Compound & Space group & System & Functional & Remark & Result & observed \\
\hline
BS & P-3m1 & - & r²SCAN+rVV10 & - & calculated E$_g$ (direct) 3.444 eV & - \\
MgY$_2$SiO$_6$ & R$\bar{3}$, rhombohedral & - & rev-vdW-DF2 & - & calculated E$_g$ (direct) 5.268 eV & - \\
Ca2In3GaTe8 & Pm & +3.6% biaxial strain in the (010) plane & evGW0@r²SCAN & - & calculated E$_g$ (direct) 2.080 eV & - \\
CdPtSn$_2$O$_6$ & Cmmm, orthorhombic & pressure: 1.5 GPa & HISS & doubtful & calculated E$_g$ (direct) 2.637 eV & - \\
zinc-blende CdS & F-43m & +1% uniaxial strain along [001] & LDA & - & calculated E$_g$ (direct) 0.789 eV & unstrained CdS (sphalerite, F-43m): band gap 2.4 eV \\
ordered Cd$_{0.6}$Zn$_{0.4}$S$_{0.8}$Te$_{0.2}$ & R3m, rhombohedral & - & GW (G0W0 from r²SCAN) & - & calculated E$_g$ (direct) 1.359 eV & - \\
Sc2TeSe3 & P1 & -3% biaxial strain in the (010) plane & HSE06 & - & calculated E$_g$ (direct) 1.113 eV & - \\
InGa3Al4P8 & R3m & - & HSE06 & - & calculated E$_g$ (direct) 2.255 eV & - \\
AgAlSTe & I2$_1$2$_1$2$_1$, orthorhombic & - & HISS & - & calculated E$_g$ (direct) 2.521 eV & - \\
chalcopyrite ZnGeN$_2$ & - & - & HSE06 & - & calculated E$_g$ (direct) 3.007 eV & ZnGeN2 (beta-NaFeO2-type orthorhombic, Pna21): band gap 3.4 eV (powder, UV-vis diffuse reflectance) \\
GeS$_2$ & I$\bar{4}$2d, tetragonal & under uniaxial strain of +2.4% in the [110] direction & PBEsol & - & calculated E$_g$ (direct) 2.593 eV & - \\
Sc$_6$AlN$_7$ & R$\bar{3}$, rhombohedral & - & r²SCAN+rVV10 & - & calculated E$_g$ (direct) 1.635 eV & - \\
MgZnO2 & P-6m2 & at 8 GPa & TASK & - & calculated E$_g$ (direct) 3.746 eV & MgZnO2 (alloy, P63mc): band gap 4.5 eV (film) \\
monoclinic Cu$_2$GeS$_3$ & Cc, monoclinic & under biaxial strain of -0.75% in the (001) plane & HISS & - & calculated E$_g$ (direct) 2.022 eV; E$_{strained}$ − E$_{unstrained}$ 1.082 meV per atom; mean in-plane stress σ$_∥$ (positive = tensile) -1.238 GPa & unstrained Cu2GeS3 (Cc): band gap 1.59 eV (exciton photoluminescence) \\
SrSc2SnO6 & R3 & at 4 GPa & WC & - & calculated E$_g$ (direct) 3.023 eV & - \\
ordered MgSi$_{0.5}$Ge$_{0.5}$Se$_3$ & R3, rhombohedral & - & PBEsol & - & calculated E$_g$ (direct) 0.484 eV & - \\
SrIn$_2$O$_4$ & Pnma, orthorhombic & under biaxial strain of +0.8% in the (001) plane & PBE0 & - & calculated E$_g$ (direct) 4.177 eV & unstrained SrIn2O4 (tunnel structure, Pnma): band gap 3.6 eV \\
CaMg3H4P4 & P2 & - & r²SCANh & - & calculated E$_g$ (direct) 2.523 eV & - \\
Pb3SnTe4 & C2/m & - & AM05 & - & calculated E$_g$ (direct) 0.457 eV & - \\
double perovskite Ba$_2$MgWO$_6$ & - & - & HSE06 & - & calculated E$_g$ (direct) 4.425 eV & - \\
Zr$_2$N$_2$Se & P$\bar{3}$m1, trigonal & - & B3PW91 & - & calculated E$_g$ (direct) 2.885 eV & - \\
RuAsTe & P2$_1$/c, monoclinic & +5.4% shear, axes [100] and [010] & LDA & - & calculated E$_g$ (direct) 1.021 eV & - \\
HgSiPH & P3m1 & - & HSE06 & - & calculated E$_g$ (direct) 2.053 eV & - \\
InAl$_2$BP$_4$ & R3m, rhombohedral & - & PBEsol+D3 & doubtful: the gap is so narrow that the bands may be crossed or inverted & calculated E$_g$ (direct) 0.116 eV & - \\
LaYTa$_2$O$_8$ & P2, monoclinic & under biaxial strain of +2.4% in the (001) plane & LDA & - & calculated E$_g$ (direct) 4.085 eV & - \\
Rb2PdBr4 & I4/mmm & - & HSE06 & - & calculated E$_g$ (direct) 2.885 eV & - \\
Li$_3$Cl$_2$At & Imm2, orthorhombic & under biaxial strain of +2.4% in the (001) plane & r²SCAN+D3(BJ) & - & calculated E$_g$ (direct) 4.066 eV & - \\
Ga3Al2N4P & Cm & +1% biaxial strain in the (010) plane & r²SCAN & - & calculated E$_g$ (direct) 0.702 eV & - \\
AlBP2 & R3m & +1.2% shear strain between [1-100] and [0001] & B3LYP & - & calculated E$_g$ (direct) 2.870 eV & - \\
InAlMo2O8 & P-3m1 & -0.5% biaxial strain in the (0001) plane & HSE06 & - & calculated E$_g$ (direct) 4.219 eV & - \\
1T-HfSe$_2$ & - & +2.4% shear, axes [1$\bar{1}$00] and [11$\bar{2}$0] & r²SCANh & - & calculated E$_g$ (direct) 2.134 eV & unstrained HfSe2 (1T, P-3m1): smallest direct gap 2.02 eV (reflectivity) \\
CdZn$_2$STe$_2$ & I$\bar{4}$m2, tetragonal & under uniaxial strain of +3% in the [001] direction & HSE06 & - & calculated E$_g$ (direct) 1.570 eV; E$_{strained}$ − E$_{unstrained}$ 3.047 meV per atom; uniaxial stress σ (positive in tension) 1.222 GPa & - \\